Calculated properties

r2SCAN+rVV10 run on Ni2GeO4 [Fd-3m, no. 227], at p = 16 GPa finished: V/N = 9.2 Å^3/atom
HSE06 hybrid DFT run on Ga3BP4 [R3m, no. 160], uniaxially strained by +1% along [0001] finished: calculated E_g = 1.61 eV
r2SCAN-L run on Ta3Hg [Pm-3n, no. 223] finished: V/N = 18.6 Å^3/atom
PET-OMAD-S (machine-learned potential) run on Sc5Al3N8 [Immm, no. 71] finished: bulk modulus = 214 GPa
LDA+SOC run on BaMg3 [Pmmm, no. 47] (remark: doubtful) finished: mean Fermi speed = 4.400 10⁵ m/s
DFT (PBEsol) run on K2HgSiS3Se [Cm, no. 8] (remark: without LO-TO splitting) finished: ω_max(Γ) = 517 cm-1
DFT-LDA run on Mg2Zn2SeTe3 [Cm, no. 8] (remark: doubtful: it includes the strain energy of another functional's geometry) finished: formation energy per atom = -0.66 eV/atom
r2SCAN meta-GGA run on ScPo [P6_3/mmc, no. 194] (remark: doubtful) finished: mean Fermi speed = 2.310 10⁵ m/s
vdW-DF-C09 run on KRb3Ag4Se4 [I4mm], +1.8% shear strain between [001] and [110] finished: calculated E_g = 0.47 eV
DFT (PBEsol) run on Hf3C2N [P-3m1], +1.8% shear strain between [0001] and [1-100] finished: lowest q = 0 optical phonon frequency ν_opt (minus sign if imaginary) = 103.3 cm-1
DFT (PBEsol) run on Na2H2ClF3 [Pm, no. 6], ε_biax = +1.5% in the (001) plane finished: strain-induced change in total energy = 0.754 meV atom⁻¹, half-trace of the in-plane stress tensor (compression negative) = 0.546 GPa
DFT (PBEsol) run on anti-rutile Ti2N finished: V/N = 12.0 Å^3/atom [lab value: volume = 12.37 Å³/atom (diffraction)]
HSE06 hybrid DFT run on NaSnP [P3m1, no. 156] finished: calculated E_g (direct) = 1.861 eV
HSE12 run on Zr6AgIn [Pm-3, no. 200] finished: calculated E_g = 0.00 eV
PET-OMat-S (machine-learned potential) run on MgPb2SnS4 [P2/m, no. 10] finished: V/N = 24.3 Å^3/atom
DFT (PBEsol) run on Al2PSb [Pmc2_1, no. 26], at p = 2 GPa finished: V/N = 23.8 Å^3/atom
SCAN run on CaMgCu [I4mm] finished: mean Fermi speed = 5.392 10⁵ m/s
DFT-LDA run on NbIrPb [F-43m, no. 216] finished: formation energy per atom = -0.17 eV/atom
PET-OMat-S+D3(BJ) (machine-learned potential) run on RbLiSnCl6 [P312, no. 149], ε_biax = -0.8% in the (0001) plane finished: strain-induced change in total energy = 0.340 meV atom⁻¹, half-trace of the in-plane stress tensor (compression negative) = -0.243 GPa
AM05 run on RbLi2Sb [R-3m] finished: calculated E_g = 0.59 eV
PET-MAD-S 1.6 (machine-learned potential) run on HfTiNb8 [Cmmm, no. 65] finished: V/N = 18.5 Å^3/atom
DFT (PBEsol) run on TiGaSi [Cmcm] finished: lowest q = 0 optical phonon frequency ν_opt (minus sign if imaginary) = 108.7 cm-1
PET-OMat-S (machine-learned potential) run on MnCo2CuN [P4/mmm, no. 123] finished: lowest q = 0 optical phonon frequency ν_opt (minus sign if imaginary) = 151.8 cm-1
DFT (PBEsol) run on SrGeP2O8 [C2/m, no. 12], uniaxially strained by +0.5% along [010] finished: V/N = 12.2 Å^3/atom [lab value: unstrained SrGeP2O8 (C2/c): volume = 12.17 Å³/atom (293 K, diffraction)]